Computed values

| Formula | Symmetry | Case | experiment | Functional | Remark | Result |
|---|---|---|---|---|---|---|
| ordered Mo₂Si₀.₅Ge₀.₅ | I422, tetragonal | - | - | DFT (PBEsol) | - | density of states within about 0.4 eV of the Fermi level 0.784 states/eV per atom; highest zone-centre vibration of the computed cell 437.1 cm⁻¹; energy of mixing from Mo2Si and Mo2Ge in the I4/mcm structure 12.02 meV/atom |
| YAu2Ge2 | I4/mmm | - | - | r2SCAN+rVV10 | - | density of states within about 0.2 eV of the Fermi level 0.236 states/eV per atom |
| YLu₅O₉ | P31m, trigonal | - | - | DFT (PBEsol) | - | computed band gap 3.9 eV |
| Cd₆SSeTe₄ | P3m1, trigonal | - | - | r2SCAN+D3(BJ)-ATM | - | energy of formation -0.6 eV/atom |
| WMn2Ga | Fm-3m | - | - | MACE-MPA-0 (machine-learned potential) | - | volume 13 Å³/atom |
| ordered In₀.₂Al₀.₈N | Imm2, orthorhombic | - | - | PET-OMAD-S (machine-learned potential) | - | volume 11 Å³/atom |
| ordered ScSe₀.₅Te₀.₅ | P6₃/mmc, hexagonal | - | - | r2SCAN-L | - | energy of formation -1.4 eV/atom |
| Cd5SSe4 | R3m | - | - | DFT (PBEsol) | - | lowest optical phonon at the zone centre (negative if imaginary) 24.33 cm⁻¹ |
| ordered Cd₀.₂₅Hg₀.₃₇₅Zn₀.₃₇₅Se | P3m1, trigonal | - | - | Stillinger-Weber (force field) | - | volume 26 Å³/atom |
| HgPb₄Se₃Te₂ | R3m, rhombohedral | - | - | HSE06 hybrid DFT | without LO-TO splitting | top optical phonon 144 cm-1 |
| LuY₃Ba₄O₁₀ | Cm, monoclinic | -3% biaxial strain in the (010) plane, other dimensions held | - | HSE06 hybrid DFT | - | computed band gap 4.1 eV |
| W₅V₃ | Im3̄m, cubic | - | - | vdW-DF2 | - | lowest optical phonon at the zone centre (negative if imaginary) 131.3 cm⁻¹ |
| kesterite SnMnCu₂S₄ | - | - | SnMnCu2S4 (I-42m): saturation moment per atom = 0.5875 μB (in a saturating field, 1.4 K, vibrating-sample magnetometry) | HSE06 hybrid DFT | not the ground state | net moment 0.6 μB/atom |
| Rh₂Ir₃La | P6/mmm, hexagonal | - | - | r2SCAN meta-GGA | - | energy of formation -0.4 eV/atom |
| Mg₂CaN₂ | P3̄m1, trigonal | - | band gap = 3.2 eV (trigonal P-3m1, powder, 300 K, diffuse reflectance) | DD-RSH-CAM | - | computed smallest direct gap 3.565 eV |
| ordered Cd₀.₈Hg₀.₂S₀.₈Se₀.₂ | R3m, rhombohedral | - | - | WC | - | hole mass (harmonic mean over directions) 0.217 m_e |